First-principles data

B2 C2 Th1 (P4/mbm) | r2SCAN, harmonic | min ω_opt(Γ) (r2SCAN, < 0 if imaginary) 112 cm^-1 | highest Γ-point phonon frequency without LO-TO splitting (r2SCAN) 1286 cm^-1 | lowest cell-doubling phonon frequency (r2SCAN, negative if imaginary) 95 cm^-1 | r2SCAN imaginary soft-mode frequency (most negative value, 0 if none) 0 cm^-1 | ω_max (r2SCAN) 1286 cm^-1 | r2SCAN phonon frequency averaged over all modes 551 cm^-1
ordered Mg₀.₅Cd₀.₅S (I4̄2d) | HSE06+D3 | V/N 23.1 A^3/atom
F5 H4 Na9 (Immm) | HSE06+D3 | theoretical Eg 5.70 eV
Cd2 O6 Te1 Tl2 (C2/m) | r2SCAN+rVV10 | largest Brillouin scattering figure of merit n⁷p²/ρv 441.8 10⁻⁹ m² s/kg | mean refractive index change per unit pressure 7.55 10⁻³ per GPa | max. stress optical coefficient (SOC) 20.6 per TPa | highest AO figure of merit for longitudinal acoustic waves 12.95 10⁻¹⁵ s³/kg
Rb3Zr4Se8 (R3m) | r2SCAN+rVV10 | mass density 4.98 g/cm³ | energy above the convex hull of competing phases 17 meV per atom | cohesive energy 4.80 eV/atom | D(EF) 0.43 per eV per atom
Mo2 O8 Te1 (P3̄m1) | QSGW | QSGW direct band gap 4.77 eV
ScTiPt2 (Fm-3m), compare: mixture | RPBE | GGA-RPBE atomic volume 17.41 A^3/atom | ΔEf (RPBE) -0.958 eV/atom
Sb1 Se3 Tl3 (P2₁3) | r2SCAN+rVV10 | V/N 30.1 A^3/atom
Ca2 N2 O1 Ta1 (P3̄m1) | r2SCAN+rVV10 | minimum ħω_p over polarizations 1.09 eV | solar absorption efficiency of a flat surface 60 % | −Re(ε)/Im(ε) at a wavelength of 1550 nm 5.35 | reflectivity at 1550 nm 69 % | light transmittance τv of a layer of thickness 10 nm under daylight illumination 53 % | ΔR between polarizations at 1550 nm 75 points
orthorhombic lithium magnesium nitride | DFT-HSE06 | theoretical Eg^dir 3.48 eV; vs experiment: LiMgN (alloy, Fm-3m): band gap = 3.2 eV (photoacoustic spectroscopy)
Mg1 Na1 Pb1 Tl1 (F4̄3m) | DFT-r2SCAN | mass density 7.50 g/cm³ | energy above the convex hull of competing phases 4 meV per atom | cohesive energy 2.10 eV/atom | D(EF) 0.12 per eV per atom
M′-samarium tantalate | DFT-r2SCAN (remark: 4f moments left out) | net spin moment 0.00 μB per atom
Li8PtO6 (R-3) | DFT-r2SCAN | electron band mass 3.53 m_e
Mg1 N1 Na1 (P4/nmm) | DFT-HSE06 | theoretical Eg 1.74 eV
1T-titanium ditelluride (P3̄m1) | DFT-r2SCAN | V/N 28.8 A^3/atom; vs experiment: volume = 26.76 Å³/atom (diffraction)
Ca1 Pd1 Sb1 (Pnma) | DFT-r2SCAN | theoretical Eg 0.00 eV
AgGa(SeO3)2 (P-3m1) | DFT-HSE06 | theoretical Eg^dir 4.50 eV
Br8 Hg2 Pd1 Rb2 (C2/m) | r2SCAN+rVV10 | V/N 31.1 A^3/atom; vs experiment: volume = 31.24 Å³/atom (diffraction)
MgMn2B4 (Immm) | DFT-r2SCAN | theoretical Eg 0.00 eV
Ce1 N1 Sb1 (P4/nmm) | DFT-r2SCAN | mass density 6.84 g/cm³ | cohesive energy 5.03 eV/atom | D(EF) 0.275 per eV per atom
Cs1 F4 Ga1 (P4/mmm) | DFT-r2SCAN | low-frequency dielectric constant 7.8
K1 Nb2 O6 Sr1 (P4/mmm) | DFT-r2SCAN | minimum ħω_p over polarizations 3.70 eV | solar absorption efficiency of a flat surface 54 %
θ-aluminium oxide | DFT-r2SCAN | V/N 9.4 A^3/atom; vs experiment: volume = 9.37 Å³/atom (diffraction)
C1 Mg3 Ti1 (P4/mmm) | DFT-r2SCAN | solar absorption efficiency of a flat surface 30 % | −Re(ε)/Im(ε) at a wavelength of 532 nm 0.81 | reflectivity at 532 nm 72 % | light transmittance τv of a layer of thickness 10 nm under daylight illumination 15 % | ΔR between polarizations at 532 nm 0 points | intermediate-to-maximum principal plasma frequency ratio 0.82
B1 Hf2 N1 (R3m) | DFT-r2SCAN | ΔEf -1.37 eV/atom
Ca1 Pb1 Po1 Te1 (P4/mmm) | derived from perturbation theory for the dielectric response (r2SCAN) | maximum principal refractive index n_max 4.33 | average Born effective charge of Pb 6.04 e
Cu1 H3 Na1 (Pm3̄m) | DFT-PBE | net spin moment 0.00 μB per atom
K1 P1 Sn1 (P3m1) | DFT-HSE06 | theoretical Eg^dir 1.53 eV
Al1 Os2 Si1 (Fm3̄m) | DFT-PBE | ΔEf -0.37 eV/atom
Ba2 Ca1 F6 (P6̄2m) | DFT-r2SCAN | electronic contribution to the dielectric constant 2.47 | minimum optical vibrational frequency 73 cm^-1 | maximum vibrational wavenumber 400 cm^-1
Mo1 O5 Te1 (C2) | DFT-HSE06 | theoretical Eg 3.35 eV
A15 triniobium aluminide | DFT-r2SCAN | ΔEf -0.22 eV/atom; vs experiment: formation enthalpy = -77 kJ/mol (powder, 298 K, Knudsen effusion vapour pressure)